Within PBEsol, Ca3 In2 O5 Se1 (P4/mmm) (remark: without LO-TO splitting) is found to have a highest zone-center phonon frequency of 683 cm-1.
rhodium dinitride (Pnnm) (+1.6% [010] uniaxial strain) was studied in r2SCAN-L, where its density of states within about 0.2 eV of the Fermi level equals 0.543 states/eV per atom.
Within PBEsol+D3(BJ), KLiTlP (R3m) is found to have a formation energy of -0.4 eV/atom.
Within r2SCAN+rVV10+SOC, potassium monouranate (I4/mmm) ((100) biaxial strain, ε = +3%) is found to have an energy relative to the unstrained cell of 14.60 meV/atom and a mean in-plane stress, positive in tension of 4.095 GPa.
Within PET-OMat-S (machine-learned potential), Mg1 O4 V2 (Fd-3m) (constrained to the MgCo2O4 lattice) is found to have a shear modulus (Hill average) of 24.86 GPa, a Young's modulus (Hill average) of 72.41 GPa, an elastic constant C11 of 289.3 GPa, an elastic constant C12 of 272.7 GPa, an elastic constant C44 of 49.66 GPa and a Poisson's ratio (Hill average) of 0.457.
Within optB88-vdW, Nb2 Re1 S4 Se2 (P3m1) (remark: doubtful) is found to have a spin polarisation near the Fermi level of 3.05 %.
Within PBEsol+SOC, SmZn5 (P6/mmm) is found to have a density of states within about 0.2 eV of the Fermi level of 1.735 states/eV per atom, a largest spin moment on one atom of 5.387 μB and a largest orbital moment on one atom, in size of 1.981 μB.
Within HLE17, Co1 Ir1 Si2 V2 (P-4m2) is found to have a hole mass (harmonic mean over directions) of 0.487 m_e.
Within r2SCAN+D3(BJ), TiZr3S4Se4 (P3m1) is found to have a formation energy of -1.5 eV/atom.
Within PBEsol, C4 S6 (P2_1/c) (remark: doubtful) is found to have a mean electron effective mass of 1.60 m_e.
Cs2Mg2KTlTe4 (Cm) (+3% shear strain between [100] and [010]) was studied in N12, where its hole mass (harmonic mean over directions) equals 0.750 m_e.
Co2 Fe1 Se4 (C2/m) was studied in optB88-vdW (remark: doubtful: it includes the strain energy of another functional's geometry), where its formation energy equals -0.2 eV/atom.
Hf2 S1 Se5 Sn1 (P3m1) ((0001) biaxial strain, ε = +1%) was studied in r2SCAN0, where its computed smallest direct gap equals 2.781 eV.
alpha-CF4 (C2/c) (at 8 GPa) was studied in r2SCAN+D3(BJ), where its volume equals 9 Å³/atom. Experiment gives CF4 (C2/c) at ambient pressure a volume of 13.32 Å³/atom (diffraction).
Within Stillinger-Weber (force field), Cd1 Se7 Zn6 (R3m) ((0001) biaxial strain, ε = +0.75%) is found to have a volume of 24 Å³/atom.
Within SCAN, Mn1 N1 Pb2 Sb1 (P4/mmm) (remark: not the ground state) is found to have a net magnetic moment of 0.9 μB/atom.
TlPbBr3 (R-3c) was studied in LAK (remark: doubtful: it includes the strain energy of another functional's geometry), where its formation energy equals -1.2 eV/atom.
Within r2SCAN, Ga7 Pt2 Sc1 (I4/mmm) is found to have a density of states within about 0.2 eV of the Fermi level of 0.252 states/eV per atom.
Cl6 Cs2 Na1 Yb1 (Fm-3m) ((001) biaxial strain, ε = +2.4%) was studied in r2SCAN (remark: doubtful: two programs disagree under PBEsol; 4f levels left out), where its computed band gap equals 6.0 eV. As measured, Cl6 Cs2 Na1 Yb1 (Fm-3m) has an optical gap of 4.12 eV (nanostructure, UV-vis absorption).
Within PBEsol+DMFT, MnFe5 (Amm2) is found to have a largest lasting moment of a d shell in the paramagnet of 0.336 μB, a largest instantaneous moment of a d shell of 2.053 μB and a mass enhancement of the quasiparticles of 1.513.
Within LDA, Cd1 Mg4 Pt3 (P4/mmm) is found to have a density of states within about 0.2 eV of the Fermi level of 0.314 states/eV per atom.
Al3 Pd2 U1 (P6/mmm) was studied in r2SCAN-L (remark: not the ground state), where its volume equals 18 Å³/atom.
Within r2SCAN, silicon dioxide (P2_12_12_1) (+2% biaxial strain parallel to (010), zero out-of-plane strain) is found to have a mean distance to the nearest neighbour of 1.612 Å, a shortest distance from Si to its first shell of neighbours of 1.611 Å and a longest distance from Si to its first shell of neighbours of 1.613 Å.
Within PBEsol, In3P2As (I-4m2) is found to have a computed band gap of 0.2 eV.